Calculated properties

| crystal | symmetry | system | measured | method | remark | calculated Eg [eV] |
|---|---|---|---|---|---|---|
| Na₂PdC₂ | P3̄m1 | - | smallest direct gap = 2.09 eV (powder, diffuse reflectance) | HSE06@PBE | - | 1.6 |
| SnSi3C4 | P3m1 | -1.5% biaxial strain in the (0001) plane | - | PBE0 | - | 2.4 |
| HfWB | P3m1 | - | - | WC | - | 0.0 |
| Pb₄SSe₂Te | C2/m | +2% uniaxial strain along [010] | - | GW (G0W0 from PBE) | doubtful: the step to a band edge, which was taken from another method's bands, may not hold here | 0.6 |
| Li₂CdZnP₂ | R3m | - | - | HSE06@PBE | - | 1.6 |
| LaNbO₄ | P4̄m2 | - | LaNbO4 (C2/c): optical gap = 4.35 eV (from a fit that allows for excitons, at an unstated temperature, by diffuse reflectance, on a powder) | hybrid DFT (HSE06) | - | 2.8 |
| TaNbCN | Pmm2 | +2% uniaxial strain along [010] | - | DFT (PBEsol) | - | 0.0 |
| LuAg₂RuO₄ | C2/m | - | - | DFT (PBE) | doubtful | 0.0 |
| CuGa₅Se₈ | P4̄2m | on the lattice of CuIn5Se8 | - | PBE0 | - | 1.7 |
| CdF₂ | - | free-standing 2D crystal, +2% biaxial strain in its plane | - | hybrid DFT (HSE06) | - | 5.8 |
| YAlS₃ | R3̄c | - | - | HSE06@PBE | - | 2.4 |
| Nb₃Mo₃C₄ | P4mm | +1.6% biaxial strain in the (001) plane, other dimensions held | - | DFT (PBEsol) | - | 0.0 |